Formula	Symmetry	Case	Theory	Remark	Result	observed
Sc4InAl3N8	P2/m	-	PBEsol	-	a 5.360 Å; unit cell dimension b 3.070 Å; c lattice constant 10.23 Å; mass per unit volume 4.881 g/cm3; mean NN distance 2.135 Å; conventional unit-cell parameter β 99.76 degrees	-
AuCu3-type YSn3 (111) surface	-	10.7-Å-thick slab	PW91	-	theoretical band gap 0.00 eV	-
NbReS3Te	P3m1, no. 156	substitutional P on the Te site (PTe), on 1 of 4 sublattice sites	PET-MAD-S 1.6 (machine-learned potential)	doubtful: it includes the strain energy of another functional's geometry	ΔE_sub -1.52 eV	-
MgZn3O4 (010) surface	Cm, no. 8	6.5-Å-thick slab	HSE06@PBE	-	theoretical band gap 3.56 eV	Mg0.25Zn0.75O (alloy, wurtzite, P63mc): band gap = 3.8 eV (film, 300 K, optical absorption)